DFT results

PET-OMAD-S (machine-learned potential) predicts that ordered Si0.5Ge0.25Sn0.25 (Fmm2, no. 42) has a V/N of 25.3 Å³ per atom.

PBEsol predicts that Y2RuF2 (I4/mmm, no. 139) has a V/N of 15.8 Å³ per atom.

r²SCAN predicts that ScIrGa (Pnma) has a V/N of 16.9 Å³ per atom.

r²SCAN predicts that NbNi3 (P63/mmc, no. 194) has a V/N of 12.0 Å³ per atom. Experimentally, NbNi3 (Pmmn) has a volume of 12.44 Å³/atom (diffraction).

PET-MAD-S 1.6 (machine-learned potential) gives Fr2KI3 (P-3m1, no. 164) a V/N of 55.5 Å³ per atom.

PBEsol predicts that Ti6CuAl2 (P-62m, no. 189) has a V/N of 16.0 Å³ per atom.

HSE06 gives ordered Hf0.5Zr1.5Pd (P4mm, no. 99) a V/N of 19.9 Å³ per atom.

PET-OMAD-S (machine-learned potential) gives WPt5Zn4 (P4/mmm) a V/N of 14.2 Å³ per atom.

PET-MAD-S 1.6 (machine-learned potential) predicts that PbTe2 (I4/mcm) has a V/N of 33.7 Å³ per atom.

PET-MAD-S 1.6 (machine-learned potential) gives Cu2HfSe2S (P21/m, no. 11) a V/N of 20.1 Å³ per atom.

PET-MAD-S 1.6 (machine-learned potential) predicts that WMoC (Pca21, no. 29) has a V/N of 12.4 Å³ per atom.

PBEsol gives CrAl (Imma, no. 74) a V/N of 12.9 Å³ per atom.

HSE06 gives Ni3GaB (R-3m) a V/N of 10.8 Å³ per atom.

PBEsol gives Sc2RhGeSi (C2/m, no. 12) a V/N of 17.0 Å³ per atom.

PBEsol predicts that Zr4FeCu3 (P4/mmm) has a V/N of 16.5 Å³ per atom.

rev-vdW-DF2 predicts that vacancy-ordered double perovskite Rb2SnCl6 (Fm-3m) has a V/N of 28.7 Å³ per atom. As measured, Rb2SnCl6 (Fm-3m) has a volume of 28.94 Å³/atom (diffraction).